MACE-MPA-0 (machine-learned potential) predicts that anatase-type zirconium dioxide has a volume of 15 Å³/atom. When ZrO2 (P21/c) is measured, the volume is 11.70 Å³/atom (diffraction).
PET-OMAD-S (machine-learned potential) gives NZP-type Ti4CaP6O24 (+1.5% uniaxial deformation along [0001]) a volume of 13 Å³/atom.
r2SCAN gives tetragonal HfAl2PbO6 (space group P4/mmm) a volume of 10 Å³/atom.
r2SCAN predicts that orthorhombic Sc2LuN3 (space group Immm) (+1.6% uniaxial deformation along [001]) has a volume of 12 Å³/atom.
SevenNet-0 (machine-learned potential) gives cubic K2SnBr6 (space group Fm-3m) (-0.8% biaxial strain in the (001) plane) a volume of 35 Å³/atom.
PBEsol gives hexagonal hafnium mononitride (space group P63/mmc) (pressurized to 10 GPa) a volume of 11 Å³/atom. When HfN (Fm-3m) at ambient pressure is measured, the volume is 11.53 Å³/atom (diffraction).
PBE gives cubic Ga2CrO4 (space group Fd-3m) (remark: not the ground state) a volume of 11 Å³/atom.
PBE gives cubic W4ZrHf (space group F-43m) (+3% biaxial strain parallel to (001)) a volume of 19 Å³/atom.
PBEsol gives rhombohedral CuRu (space group R-3m) a volume of 13 Å³/atom.
PBE predicts that orthorhombic TiZrBa2O6 (space group Amm2) has a volume of 15 Å³/atom.
MACE-MPA-0 (machine-learned potential) gives HfZr2S6 (space group Immm) a volume of 20 Å³/atom.
PET-MAD-S 1.6 (machine-learned potential) predicts that MgO (space group Fm-3m) has a volume of 9 Å³/atom. Measurements on MgO (Fm-3m) find a volume of 9.33 Å³/atom (diffraction).